crystal & symmetry & theory & remark & calculated energy gap [eV] & lab value \\
\hline
NbFeAl & Amm2 & r2SCAN meta-GGA & - & 0.00 & - \\
RbHg(OCN)$_3$ & Pnma, #62 & HSE06 hybrid DFT & - & 4.79 & - \\
MgV$_3$O$_8$ & C2/c, #15 & HSE06 hybrid DFT & - & 2.94 & - \\
SmIrSi$_3$ & I4mm, #107 & r2SCAN meta-GGA & 4f levels left out & 0.00 & - \\
MgAlCrO$_4$ spinel & Imma, #74 & HSE06 hybrid DFT & - & 5.19 & - \\
SmRb3Cl6 & P21/c & HSE06 hybrid DFT & 4f levels left out & 6.72 & - \\
Y$_4$Ga$_2$O$_9$ & P2$_1$/c, #14 & HSE06 hybrid DFT & - & 5.34 & - \\
K$_2$Mg$_3$AcF$_{12}$ & R$\bar{3}$m, #166 & HSE06 hybrid DFT & - & 0.11 & - \\
UIn2I8 & C2/m & r2SCAN+rVV10 & - & 1.06 & - \\
YTe$_2$ & Immm, #71 & r2SCAN+rVV10 & - & 0.00 & - \\
K$_3$YBi$_2$S$_6$ & C2/m, #12 & HSE06 hybrid DFT & - & 2.84 & - \\
SrMgF$_4$ & P2$_1$, #4 & HSE06 hybrid DFT & - & 9.09 & - \\
CuAu-ordered InGaP2 & P-4m2 & GW (G0W0@r2SCAN) & - & 1.84 & InGaP2 (alloy, F-43m): band gap 1.9 eV (295 K) \\
CuBa2TeO6 & C2/m & HSE06 hybrid DFT & - & 3.38 & - \\
C$_{14}$H$_{17}$BrCl$_2$N$_2$S & P$\bar{1}$, #2 & HSE06 hybrid DFT & - & 4.58 & - \\
Rb$_2$FeSnCl$_6$ & Immm, #71 & r2SCAN+U+rVV10 & - & 2.42 & - \\